Calculated properties

Hg$_3$RhK in Pm-3m, no. 221 / r²SCAN / volume 28.9 Å³ per atom
Sc$_2$O$_3$ (scandium oxide) in C2/c, no. 15, non-spin-polarized / GGA-PBE / volume 12.8 Å³ per atom; vs measured: Sc2O3 (Ia-3): volume 11.80 Å³/atom (diffraction)
Ir3PbBi2 in P6/mmm / r²SCAN / volume 22.1 Å³ per atom
Cs2CN2 in P-3m1, no spin / r²SCAN / volume 30.8 Å³ per atom
TiAlCdGdO$_6$ in Pc, no. 7 / r2SCAN+U / volume 10.7 Å³ per atom
CoTcReP in I-4, no. 82 / r²SCAN / volume 12.5 Å³ per atom
Sb$_2$S$_3$ (antimony trisulfide) in C2/m, no. 12 / r2SCAN+rVV10 / volume 25.5 Å³ per atom; vs measured: Sb2S3 (Pnma): volume 24.38 Å³/atom (293 K, diffraction)
Fe$_2$CsO$_4$ in P-1, no. 2 / r2SCAN+U / volume 15.5 Å³ per atom
LiAs5O12 in Cm / r2SCANh / volume 10.9 Å³ per atom
V$_2$CrKO$_7$ in P2/c, no. 13 / r2SCAN+U / volume 12.0 Å³ per atom
kotulskite (PdTe) in P63/mmc / r2SCAN+rVV10 / volume 21.4 Å³ per atom; vs measured: volume 21.17 Å³/atom (diffraction)
FeCuF$_6$ in P2$_1$/c, no. 14 / r2SCAN+U / volume 11.4 Å³ per atom
CdTlICl$_2$ in Imma, no. 74 / r2SCAN+rVV10 / volume 30.4 Å³ per atom
BaY$_2$O$_4$ (barium yttrium oxide) in Pnma, no. 62 / r²SCAN / volume 15.6 Å³ per atom
RhCrSbO$_6$ in P4$_2$nm, no. 102 / r2SCAN+U / volume 10.7 Å³ per atom
PtOs$_3$Y$_2$ in P6$_3$/mmc, no. 194, non-spin-polarized / GGA-PBE / volume 18.3 Å³ per atom
VCrFe$_2$O$_6$ in R-3, no. 148 / r²SCAN / volume 9.9 Å³ per atom
VNBr$_2$ in Cmc2$_1$, no. 36, non-spin-polarized / r2SCAN+rVV10 / volume 28.4 Å³ per atom
HfCo8 in I4/mmm / r²SCAN / volume 11.8 Å³ per atom
ZnMnO2 in P3m1 / r2SCAN+U / volume 12.6 Å³ per atom
RhNbSb in F-43m, no. 216 / r²SCAN / volume 19.8 Å³ per atom
Fe$_4$TiZr in F-43m, no. 216 / r²SCAN / volume 14.1 Å³ per atom
PbPoS$_3$ in Pnma, no. 62 / r2SCAN+rVV10 / volume 25.9 Å³ per atom
TiBeB in P-6m2 / r²SCAN / volume 9.7 Å³ per atom